Computed values

| Formula | Symmetry | System | observed | Theory | Remark | Result |
|---|---|---|---|---|---|---|
| AsCdCs | P4/nmm | - | - | PET-MAD-S 1.6 (machine-learned potential) | - | single-crystal elastic constant C44 11.34 GPa; Poisson's ratio (Hill) 0.227; polycrystalline P-wave velocity 2.604 km/s; isotropic aggregate VS 1.547 km/s; Debye temperature from elastic constants 160.8 K |
| In₂Nb | P4/mmm | - | - | HSE06 | - | K0 103 GPa |
| LuTaO4 | C2/m | - | LuTaO4 (P2/c): volume = 11.92 Å³/atom (diffraction) | r²SCAN | - | volume per atom 14.7 A^3/atom |
| HgV₃ | Pm3̄n | - | - | rMS-RPBEl | doubtful | volume per atom 15.1 A^3/atom |
| SrYRu2Ge2 | P4mm | - | - | r²SCAN | - | near-Fermi-level density of states (DOS, window half-width ≈ 0.2 eV) 0.626 states/eV per atom; direction-averaged ωp 2.366 eV; ab-plane unscreened plasma frequency 2.402 eV; c-axis Drude plasma frequency 2.292 eV; bulk resistivity × MFP, directional mean 24.37 10⁻¹⁶ Ω m²; ρλ perpendicular to the c-axis 23.44 10⁻¹⁶ Ω m² |
| Ag₂GeHgSe₃Te | Cm | at 3 GPa | - | PET-OMAD-S+D3(BJ) (machine-learned potential) | - | volume per atom 23.3 A^3/atom |
| As₄Be₅Ca | P3̄m1 | - | - | LAK | - | theoretical bandgap 0.67 eV |
| Ca₂Se₄Sn | Pbam | - | - | PBEsol | - | ΔHf -1.28 eV/atom |